crystal & symmetry & case & method & remark & result & measured \\
\hline
YWF6 & Fm-3m & - & SevenNet-0 (machine-learned potential) & - & mean atomic volume 20 A^3/atom & - \\
Ba2MgTe2Cl2 & I4/mmm, #139 & - & PET-OMAD-S (machine-learned potential) & - & mean atomic volume 35 A^3/atom & - \\
CaPr2S3 & P-3m1 & - & r2SCAN & - & total magnetic moment per atom 0.9 Bohr magnetons per atom & - \\
Rh2AlB2 & I4/mmm, #139 & - & r2SCAN & - & density ρ 7.696 g/cc; mean nearest-neighbor separation 2.228 Å; lattice parameter a 2.986 Å; cell parameter along the c axis 12.32 Å; average distance from the Al site to its 8 nearest neighbors 2.602 Å & - \\
CaF2-type chromium dioxide & - & - & r2SCAN & - & mean atomic volume 9 A^3/atom & CrO2 (P42/mnm): volume 9.50 Å³/atom (diffraction) \\
SnGe & P-6m2, #187 & uniaxial strain ε = -0.75% along [0001] & r2SCAN & - & lattice parameter a 4.321 Å; cell parameter along the c axis 7.085 Å; density ρ 5.545 g/cc; mean nearest-neighbor separation 2.560 Å; minimum first-shell distance around Ge 2.471 Å; longest Ge bond length in the first coordination shell 2.649 Å & - \\
YTi2InC & P4/mmm, #123 & - & rev-vdW-DF2 & - & density of states within about 0.2 eV of the Fermi energy 0.862 states/eV per atom & - \\
MgGeN2 (magnesium germanium nitride) & I-42d, #122 & - & SG4 & - & electron effective mass m* 0.23 m_e & - \\
SrCdH2O2F2 & Pm & - & PBEsol & - & static dielectric constant 9 & - \\
CoSbS (cobalt antimony sulfide) & Pmn2_1, #31 & same cell size and shape as CoAsS & HSE12s & doubtful & computed minimum direct band gap 1.330 eV & CoSbS (Pbca): band gap 0.69 eV (undoped, from high-temperature resistivity, Arrhenius fit of resistivity) \\
Ga5N2Sb3 & Imm2, #44 & - & HSE06 & - & computed bandgap energy 0.0 eV & - \\
MgZrGa2 & P4/mmm, #123 & - & vdW-DF-C09 & without LO-TO splitting & ω_max(Γ) 304 1/cm & - \\
cubic calcium metagermanate perovskite & - & - & r2SCAN & - & mean atomic volume 10 A^3/atom & CaGeO3 (Pnma): volume 10.32 Å³/atom (diffraction) \\
Hf2ZrS2Se4 & C2/m, #12 & - & optB88-vdW & doubtful & electron effective mass m* 0.50 m_e & - \\
Zr3N2 & R-3m & on the lattice of Ti3N2 & SOGGA & - & density of states within about 0.2 eV of the Fermi energy 0.343 states/eV per atom & - \\
H3SBr & R3m, #160 & uniaxial strain ε = -1.5% along [1-100] & HSE06+D3 & - & lattice parameter a 5.430 Å; cell parameter along the c axis 9.229 Å; density ρ 2.411 g/cc; mean nearest-neighbor separation 1.552 Å; minimum first-shell distance around H 1.382 Å; longest H bond length in the first coordination shell 1.385 Å & - \\